[LAK] Cs2CdPbBr6 [Fm-3m], (001) plane strained biaxially by -2%: hole mass (harmonic mean over directions) = 0.499 m_e
[r2SCAN+D3(BJ)] In3GaSe4 [P3m1], (10-10) plane strained biaxially by +2%: computed band gap = 0.70 eV
[DFT-PBEsol] La2ScAlO6 [I4/m]: hole mass (harmonic mean over directions) = 0.956 m_e
[DFT-PBEsol] KIF4 [I4/mcm]: static dielectric constant = 5.9
[DFT (LDA)] Li6O2ClBr [P4/mmm] (remark: doubtful): hole mass (harmonic mean over directions) = 1.045 m_e
[DFT-PBEsol] low cristobalite (SiO2), (100) plane strained biaxially by +2%, remaining dimensions unchanged: mean electronic relative permittivity = 2.205; vs experimental value: unstrained SiO2 (P41212): electronic permittivity = 2.2 (along c)
[PET-OMAD-S+D3(BJ) (machine-learned potential)] In2SeS [R3m]: lowest optical phonon at the zone centre (negative if imaginary) = 39.95 cm⁻¹
[DFT-PBEsol] Zn7S5Se2 [R3m]: formation energy = -0.76 eV per atom
[DFT-PBE] Na3VO4 [I-42m]: static dielectric constant = 5.5
[DFT (LDA)] SnGe5Se2Te4 [Cm], [001] axis strained uniaxially by +2%: volume = 25.8 Å³ per atom
[PBE+D3(BJ)] Mg3ZnO4 [Cmmm], [010] axis strained uniaxially by -1.6%: computed smallest direct gap = 3.226 eV
[DFT-r2SCAN] wurtzite InSb, (0001) plane strained biaxially by +2%, remaining dimensions unchanged (remark: without LO-TO splitting): highest zone-center phonon = 166 cm⁻¹; vs experimental value: unstrained InSb (F-43m): highest zone-centre phonon = 179.5 cm⁻¹ (300 K, THz-TDS and far-FTIR reflectivity)